DFT results

GGA-PBEsol predicts that CdPbHg6Se8 in Pm has a volume per atom of 30 A^3/atom.
rVV10 predicts that monoclinic C7H8N4S in P21 (biaxially strained by -3% in the (001) plane) has a volume per atom of 10 A^3/atom. As measured, unstrained C7H8N4S (P21) has a volume of 10.49 Å³/atom (296 K, diffraction).
PET-OMat-S (machine-learned potential) predicts that orthorhombic Fe3In2Si4 in Cmcm has a volume per atom of 14 A^3/atom.
SevenNet-l3i5 (machine-learned potential) gives PtAl in R-3m a volume per atom of 15 A^3/atom.
GGA-PBEsol predicts that Cd7HgSe7Te in P3m1 has a volume per atom of 29 A^3/atom.
GGA-PBEsol gives tetragonal InGaSe2 in P42/m a volume per atom of 35 A^3/atom.
SevenNet-0 (machine-learned potential) gives Na4AuH3 in Fmmm a volume per atom of 18 A^3/atom.
r²SCAN predicts that rhombohedral HgTlAsSe in R3m has a volume per atom of 30 A^3/atom.
LDA gives hexagonal MoP in P63/mmc (biaxially strained by +2% in the (0001) plane) a volume per atom of 14 A^3/atom. When unstrained MoP (P-6m2) is measured, the volume is 14.35 Å³/atom (diffraction).
MS-B86bl gives Sc5Pt4In in P4/mmm a volume per atom of 19 A^3/atom.
r²SCAN predicts that Th3P4-type La3Te4 has a volume per atom of 33 A^3/atom. When La3Te4 (I-43d) is measured, the volume is 31.88 Å³/atom (diffraction).
GGA-PBEsol predicts that monoclinic AlBiO3 in C2/m has a volume per atom of 12 A^3/atom.
LDA predicts that tetragonal RbIF in I4/mmm has a volume per atom of 27 A^3/atom.
GGA-PBEsol predicts that tetragonal Fe2B in I4/mcm (biaxially strained by -1.2% in the (001) plane) has a volume per atom of 8 A^3/atom. Experimentally, unstrained Fe2B (I4/mcm) has a volume of 9.24 Å³/atom (diffraction).
EAM (force field) predicts that orthorhombic FePtNi14 in Amm2 (biaxially strained by -0.75% in the (100) plane) has a volume per atom of 11 A^3/atom.
SevenNet-0 (machine-learned potential) gives trigonal PdAu3Sn6 in P3m1 (biaxially strained by -2.4% in the (0001) plane) a volume per atom of 24 A^3/atom.
rev-vdW-DF2 gives γ-InSe (biaxially strained by +1.2% in the (10-10) plane) a volume per atom of 30 A^3/atom.
rev-vdW-DF2 gives trigonal Zr2PtS2Se4 in P3m1 a volume per atom of 23 A^3/atom.
SevenNet-0+D3(BJ) (machine-learned potential) predicts that trigonal NaAlSe2 in P-3m1 has a volume per atom of 21 A^3/atom. Experimentally, NaAlSe2 (C2/c) has a volume of 24.88 Å³/atom (diffraction).
rigid-ion Morse (force field) predicts that cubic BaCa3O4 in Pm-3m has a volume per atom of 16 A^3/atom.
rev-vdW-DF2 gives monoclinic HfGe2SSe5 in Cm a volume per atom of 24 A^3/atom.
GGA-PBEsol predicts that FrCrF6 in R-3m (spins alternating (10-10) planes) has a volume per atom of 18 A^3/atom.
PET-OMat-S (machine-learned potential) predicts that NbCrN in P4/nmm (+0.8% biaxial strain in the (100) plane) has a volume per atom of 11 A^3/atom. In the lab, unstrained NbCrN (P4/nmm) shows a volume of 11.36 Å³/atom (diffraction).
r2SCAN+D3(BJ) predicts that trigonal TiSnS2Se2 in P-3m1 has a volume per atom of 23 A^3/atom.
r²SCAN predicts that rhombohedral CsLaS2 in R-3m (biaxially strained by -0.8% in the (11-20) plane) has a volume per atom of 33 A^3/atom.
r²SCAN gives monoclinic Pb3GeO8 in P2 a volume per atom of 13 A^3/atom.
r²SCAN gives triclinic Cu4In2Al2S6TeSe in P1 a volume per atom of 21 A^3/atom.
MACE-MPA-0 (machine-learned potential) predicts that orthorhombic Mg2GeO4 in Imma has a volume per atom of 11 A^3/atom. Experimentally, Mg2GeO4 (Fd-3m) has a volume of 10.01 Å³/atom (diffraction).
r2SCAN+D3(BJ) predicts that C7H8O2Te in P-1 (+0.75% uniaxial strain along [010]) has a volume per atom of 11 A^3/atom.
PET-MAD-S 1.6 (machine-learned potential) gives cubic PdAl2 in Fm-3m (pressurized to 8 GPa) a volume per atom of 16 A^3/atom.
LDA predicts that fct CoPt has a volume per atom of 13 A^3/atom. When CoPt (P4/mmm) is measured, the volume is 13.34 Å³/atom (diffraction).
GGA-PBEsol predicts that TlSbF6 in R-3m (started as R-3m) has a volume per atom of 17 A^3/atom.